First-principles data

crystal & space group & theory & formation enthalpy [eV/atom] & measured \\
\hline
orthorhombic barium dihydride & - & r²SCAN+rVV10 & -0.66 & formation enthalpy = -171.2 kJ/mol, or -0.5915 eV/atom (298 K) \\
osmium(IV) oxide (OsO₂) & P4₂/mnm & GGA-PBE & -0.89 & formation enthalpy = -70.4 kcal/mol (298 K) \\
La3Se4 & I-43d & rev-vdW-DF2 & -2.08 & formation enthalpy = -1340 kJ/mol, or -1.984 eV/atom (298 K) \\
TbInO3 & P63cm & BEEF-vdW & -2.59 & - \\